{"formula": "AsBr2ClSr3", "sg": "P4/mmm", "xc": "r2SCAN", "bulk modulus [GPa]": 33}
{"formula": "GeMg2O4Zn", "sg": "C2/m", "xc": "PBEsol", "bulk modulus [GPa]": 152}
{"formula": "C4MgN8Sn3", "sg": "R-3m", "xc": "PET-MAD-S 1.6 (machine-learned potential)", "bulk modulus [GPa]": 65}
{"formula": "InSbTeZn", "sg": "R3m", "xc": "PET-OMAD-S (machine-learned potential)", "bulk modulus [GPa]": 43}
{"formula": "AuScSn", "sg": "P-6m2", "xc": "PET-MAD-S 1.6 (machine-learned potential)", "bulk modulus [GPa]": 86}
{"formula": "La4SbP2Te", "sg": "P2/m", "case": "on the lattice of La4SbP2Se", "xc": "PBEsol", "bulk modulus [GPa]": 82}
{"formula": "thallium hexafluoroantimonate (TlSbF6)", "sg": "R-3", "xc": "SevenNet-l3i5 (machine-learned potential)", "bulk modulus [GPa]": 12}
{"formula": "MgSSe2Zn2", "sg": "Cmc21", "xc": "PET-OMat-S (machine-learned potential)", "bulk modulus [GPa]": 56}
{"formula": "Nb11W", "sg": "Cmmm", "xc": "PET-OMat-S (machine-learned potential)", "bulk modulus [GPa]": 177}
{"formula": "LaScH2ClI3", "sg": "P3m1", "xc": "MACE-MPA-0+D3(BJ) (machine-learned potential)", "bulk modulus [GPa]": 28}
{"formula": "Se4SnTe", "sg": "C2/m", "xc": "LDA", "remark": "doubtful: it relaxed to a cell whose proportions differ from the given one's by over 8%", "bulk modulus [GPa]": 49}
{"formula": "FeAg12In3", "sg": "P4/mmm", "xc": "PBEsol", "bulk modulus [GPa]": 110}
{"formula": "neon (Ne)", "sg": "Fm-3m", "xc": "LDA", "bulk modulus [GPa]": 9, "experimental value": "Ne (solid, Fm-3m): bulk modulus 1.097 GPa (4 K, isothermal, diamond-anvil XRD)"}
{"formula": "C2Cr2MoV", "sg": "Pm", "xc": "SevenNet-l3i5 (machine-learned potential)", "bulk modulus [GPa]": 247}
{"formula": "ordered Ba0.5Ca0.5Te", "sg": "P4/mmm", "xc": "r2SCAN", "bulk modulus [GPa]": 35}
{"formula": "GaPdPtZn", "sg": "P4mm", "case": "at the lattice parameters of PtPdAgGa", "xc": "r2SCAN", "bulk modulus [GPa]": 122}
{"formula": "CN", "sg": "Pnnm", "xc": "HSE06", "bulk modulus [GPa]": 379, "experimental value": "bulk modulus 365 GPa (single crystal, single-crystal XRD on decompression)"}
{"formula": "Fe8Ni3Pt2Rh3", "sg": "Amm2", "xc": "SevenNet-0 (machine-learned potential)", "remark": "doubtful: it relaxed to a cell whose proportions differ from the given one's by over 8%", "bulk modulus [GPa]": 150}
{"formula": "CrLaRh6", "sg": "P4/mmm", "xc": "MACE-MPA-0 (machine-learned potential)", "bulk modulus [GPa]": 169}
{"formula": "Ir7V", "sg": "P-6m2", "xc": "PBEsol", "bulk modulus [GPa]": 370}
{"formula": "As2MgSn2", "sg": "R-3m", "xc": "r2SCAN", "bulk modulus [GPa]": 51}
{"formula": "TaTe2", "sg": "R-3m", "xc": "optB88-vdW", "bulk modulus [GPa]": 32}
{"formula": "C2O6SrZn", "sg": "R-3", "xc": "PBEsol", "bulk modulus [GPa]": 93}
{"formula": "Mo3Ta4W2", "sg": "P-3m1", "xc": "PET-OMAD-S (machine-learned potential)", "bulk modulus [GPa]": 229}